Calculated properties

PBE run on Sc3AlN4 (R-3m) (remark: doubtful: it includes the strain energy of another functional's geometry) finished: formation enthalpy = -1.72 eV/atom
PBEsol run on Ag3Sb (P-6m2), -1% isotropic strain within the (0001) plane finished: E_strain = 1.719 meV atom⁻¹, average in-plane stress (σ_xx + σ_yy)/2 (tensile > 0) = -1.512 GPa
AM05 run on ordered Sn0.25Si0.75 (R3m), uniaxial strain ε = +1% along [11-20] finished: E_strain = 0.887 meV atom⁻¹, uniaxial normal stress (compression negative) = 1.188 GPa
HSE06 run on ordered InP0.4As0.6 (C2) finished: theoretical energy band gap = 0.77 eV; vs measured: InP0.4As0.6 (alloy, F-43m): band gap = 0.79 eV (film, 77 K, photoluminescence)
revPBE+D3(BJ) run on SrMgSeTe (R3m) finished: electron effective mass m* = 0.19 m₀
PBE+D3 run on MgPbO2, sheet, +1.5% biaxial strain in its plane (remark: doubtful) finished: ionization energy = 4.25 eV
SCAN run on ordered Sn0.5Ge0.5Te (R-3m) (remark: doubtful: the gap is so narrow that the bands may be crossed or inverted) finished: theoretical energy band gap = 0.04 eV
LDA run on LiAg3O2 (R-3m), 7.5 GPa finished: theoretical smallest valence-to-conduction band gap at the same k-point = 1.352 eV
PET-MAD-S 1.6 (machine-learned potential) run on WRuO4 (Cmmm), -2.4% isotropic strain within the (001) plane finished: E_strain = 11.78 meV atom⁻¹, average in-plane stress (σ_xx + σ_yy)/2 (tensile > 0) = -6.199 GPa
MACE-MPA-0 (machine-learned potential) run on ordered In0.5Ga0.5AlO3 (Cm) (remark: without LO-TO splitting) finished: highest-frequency Γ mode without LO–TO splitting = 770 cm^-1
LDA run on In2ClI (Amm2), +2.4% biaxial strain in the (001) plane finished: hole effective mass (harmonic mean over directions) = 0.261 m₀, E_strain = 4.549 meV atom⁻¹, average in-plane stress (σ_xx + σ_yy)/2 (tensile > 0) = 0.977 GPa
PBE+D3(BJ) run on ZnHgI4 (P-4m2), -1.6% uniaxial strain along [100] finished: lowest q = 0 optical phonon frequency ν_opt (minus sign if imaginary) = 13.54 cm^-1, direction-averaged optical dielectric constant = 5.375
PBE run on VRhAl (P-62m) finished: formation enthalpy = -0.52 eV/atom
RPBE run on ordered Ba0.5Sr0.5In2Sb2 (P-3m1) (remark: doubtful: it includes the strain energy of another functional's geometry) finished: formation enthalpy = -0.54 eV/atom
r²SCAN run on anatase titanium(IV) oxide (I41/amd) finished: atomic volume = 11.4 Å^3/atom; vs measured: volume = 11.36 Å³/atom (diffraction)
EAM (force field) run on WFe (Cmmm), -2.4% isotropic strain within the (001) plane finished: E_strain = 27.12 meV atom⁻¹, average in-plane stress (σ_xx + σ_yy)/2 (tensile > 0) = -13.48 GPa